| Formula | Symmetry | Functional | Remark | Formation energy [eV/atom] | experiment |
|---|---|---|---|---|---|
| WSbBi | C2/m | rev-vdW-DF2 | doubtful: it relaxed to a cell whose proportions differ from the given one's by over 8% | 0.2 | - |
| CuAu-type copper indium sulfide | - | DFT (LDA) | - | -0.6 | CuInS2 (I-42d): formation enthalpy = -221.7 kJ/mol |